Computed values

tetragonal Au-Ag-Cu compound Au₂AgCu (P4/mmm, tetragonal) by PET-MAD-S 1.6 (machine-learned potential) => bulk modulus 114 GPa
tetragonal YBiO₂Se (I4mm, tetragonal) by DFT-r2SCAN => static permittivity 40.1
YGaGe2 (P4/mmm) by DFT-r2SCAN => density of states within about 0.2 eV of the Fermi level 0.347 states/eV per atom, Drude plasma energy (mean over directions) 7.693 eV, Drude plasma energy (in the basal plane) 7.839 eV, Drude plasma energy (along c) 7.392 eV, resistivity times mean free path, ρλ (mean over directions) 9.458 10⁻¹⁶ Ω m², resistivity times mean free path, ρλ (in the basal plane) 9.203 10⁻¹⁶ Ω m²
tetragonal Rh-Ni-Al compound RhNi₄Al₅ (P4/mmm, tetragonal) by vdW-DF3-opt2 => density of states within about 0.2 eV of the Fermi level 0.383 states/eV per atom
A15 V₃Ge (Pm3̄n, cubic), under uniaxial strain of -1% in the [001] direction by DFT-PBEsol => density of states within about 0.2 eV of the Fermi level 1.507 states/eV per atom, energy relative to the unstrained cell -0.268 meV/atom, uniaxial stress, positive in tension -1.001 GPa
tetragonal barium calcium titanium selenide BaCaTiSe₄ (P4/nbm, tetragonal) by r2SCAN+SOC => calculated band gap 2.10 eV
rhombohedral scandium oxide (Sc₂O₃) (R3̄, rhombohedral) by DD-r2SCANH => calculated smallest direct gap 7.013 eV; vs observed: Sc2O3 (Ia-3): band gap = 6.0 eV (approximate)
tetragonal Sc-Zr-Al compound ScZr₂Al (P4/mmm, tetragonal) by SevenNet-l3i5 (machine-learned potential) (remark: without LO-TO splitting) => top optical phonon 245 cm-1
tetragonal gallium aluminum antimonide Ga₄AlSb₅ (I4̄, tetragonal) by mTASK => hole mass (harmonic mean over directions) 0.113 m_e
L12-ordered CoPt₃, -3% isotropic strain within the (001) plane by r2SCAN+rVV10 => density of states within about 0.2 eV of the Fermi level 0.803 states/eV per atom, mean Fermi velocity 4.180 10⁵ m/s, spin polarisation near the Fermi level -11.17 %, largest spin moment on one atom 2.234 μB; vs observed: unstrained CoPt3 (Pm-3m): ordered moment = 1.64 μB (for Co, polarized neutron diffraction)
orthorhombic Fe-Co-Ni compound Fe₃CoNi₂ (Pmmm, orthorhombic) by DFT-PBEsol => density of states within about 0.2 eV of the Fermi level 0.955 states/eV per atom, spin polarisation near the Fermi level -32.29 %, shear modulus (Hill average) 86.75 GPa, Young's modulus (Hill average) 227.2 GPa, largest spin moment on one atom 2.562 μB, Poisson's ratio (Hill average) 0.309
monoclinic hafnium zirconium nickel sulfide HfZrNiS₄ (Cm, monoclinic), +1% isotropic strain within the (001) plane by DFT-PBEsol => volume 18.7 Å³/atom
Sc4Sb3S (Cmmm), on the lattice of Sc4As3S by DFT-HSE06 => density of states within about 0.2 eV of the Fermi level 0.239 states/eV per atom
RhPdAs (F-43m) by PET-OMat-S (machine-learned potential) (remark: without LO-TO splitting) => top optical phonon 208 cm-1
trigonal lanthanum yttrium oxide La₂YO₃ (P3̄m1, trigonal), -1.2% isotropic strain within the (0001) plane by DFT-r2SCAN => lattice constant a 3.472 Å, lattice constant c 9.096 Å, density 7.252 g/cm³, mean distance to the nearest neighbour 2.434 Å, shortest distance from O to its first shell of neighbours 2.331 Å, longest distance from O to its first shell of neighbours 2.696 Å
tetragonal AlB₂N₂P (I4̄m2, tetragonal), under uniaxial strain of +1.5% in the [001] direction by DFT-PBEsol => energy relative to the unstrained cell 2.106 meV/atom, uniaxial stress, positive in tension 4.946 GPa
orthorhombic La-Zn-Al compound LaZnAl (Imm2, orthorhombic) by DFT-PBEsol => electron-phonon coupling constant λ 0.338, electrons' mean free path at 300 K 7.956 nm
trigonal Al₂BAs₃ (P3m1, trigonal), under uniaxial strain of -1% in the [0001] direction by DFT-r2SCAN => volume 19.8 Å³/atom
tetragonal Ti-Mn-Ga compound TiMnGa₂ (P4/mmm, tetragonal) by DFT-r2SCAN => net moment 0.81 μB/atom
orthorhombic Rh-Al compound Rh₅Al₃ (Cmmm, orthorhombic) by DFT-HSE06 (remark: without LO-TO splitting) => top optical phonon 375 cm-1
cubic strontium scandium niobium oxide Sr₂ScNbO₆ (Fm3̄m, cubic), lattice parameters set to Sr₂AlNbO₆ values by DFT-PBEsol => calculated band gap 2.94 eV
ScLaAgCu (F-43m) by DFT-r2SCAN (remark: doubtful) => mean Fermi velocity 3.512 10⁵ m/s
monoclinic Sc₂GeTe₄ (C2/m, monoclinic) by MACE-MPA-0 (machine-learned potential) => energy of formation -0.91 eV/atom
monoclinic sodium telluride NaTe (C2/m, monoclinic) by PBEsol+D3 => volume 28.0 Å³/atom
trigonal sodium lithium lanthanum antimonide NaLi₂LaSb₂ (P3̄m1, trigonal) by PET-OMat-S (machine-learned potential) => energy of formation -0.83 eV/atom
cubic Mn-Ir-In compound Mn₂IrIn (F4̄3m, cubic) by optB88-vdW (remark: not the ground state) => volume 16.0 Å³/atom
orthorhombic magnesium lead tin selenide MgPb₂Sn₂Se₅ (Imm2, orthorhombic) by MACE-MPA-0 (machine-learned potential) => volume 27.5 Å³/atom
orthorhombic Ta-Nb-Pd-Al compound Ta₂NbPd₆Al₃ (Cmmm, orthorhombic) by DFT-PBEsol => longitudinal speed of sound in a polycrystal 5.289 km/s, transverse speed of sound in a polycrystal 2.706 km/s, elastic Debye temperature 367.1 K
monoclinic zinc lead sulfide ZnPb₃S₄ (C2/m, monoclinic) by DFT-HSE06 (remark: doubtful: it relaxed to a cell whose proportions differ from the given one's by over 8%; without LO-TO splitting) => top optical phonon 406 cm-1
ReIn (P6/mmm) by SevenNet-0 (machine-learned potential) => energy of formation 0.40 eV/atom
orthorhombic Ca₃SeTe₂ (Immm, orthorhombic) by DFT-r2SCAN (remark: doubtful) => mean electron mass 0.38 m_e
scheelite-type calcium tungstate, +3.38% [110]/[001] shear strain by DFT-r2SCAN => energy relative to the unstrained cell 1.574 meV/atom, shear stress 1.144 GPa